IrGe2 (Fm-3m) / LAK / volume: 17.7 Å³ per atom
pyrite-type SiO2 (Pa-3) / HSE06 hybrid DFT / volume: 7.2 Å³ per atom [experiment: SiO2 (P3221): volume 12.58 Å³/atom (298 K, diffraction)]
TiMo2WSe8 (P3m1), +3.6% uniaxial strain parallel to [11-20] / rVV10 / volume: 22.1 Å³ per atom
rhombohedral NiLaO3, (0001)-plane biaxial strain: -1.5% / DFT (PBEsol) / volume: 10.8 Å³ per atom [experiment: unstrained NiLaO3 (R-3c): volume 11.25 Å³/atom (diffraction)]
β-BeO, (100)-plane biaxial strain: +2% / HSE06 hybrid DFT / volume: 7.3 Å³ per atom [experiment: unstrained BeO (P42/mnm): volume 6.97 Å³/atom (diffraction)]
TlY2CsTe4 (P-6m2), (0001)-plane biaxial strain: -1.2% / HSE06 hybrid DFT / volume: 36.5 Å³ per atom
Pt6Se (R-3m) / r2SCAN meta-GGA / volume: 15.8 Å³ per atom
AgCr4MnSe8 (F-43m), -1.6% biaxial strain in the (001) plane / DFT (PBEsol) / volume: 20.4 Å³ per atom